Simulation summary

Task: estimate the CHGNet 0.3.0 (machine-learned potential) result for monoclinic iron monosilicide (FeSi) [#14] (uniaxial strain ∥ [100]: +0.8%).
Answer: mean atomic volume 11.0 Å³ per atom

Q: What does GGA-PBEsol give for PdCo2PtGe2 [Amm2]?
A: The mean atomic volume is 13.4 Å³ per atom.

Q: What does PET-MAD-S 1.6+D3(BJ) (machine-learned potential) give for monoclinic C4H10N4O2 [#14]?
A: The mean atomic volume is 7.9 Å³ per atom.
Experimentally, it has a volume of 8.16 Å³/atom (173 K, diffraction).

Task: estimate the GGA-PBEsol result for rhombohedral LiNbSe3 [#148].
Answer: mean atomic volume 21.4 Å³ per atom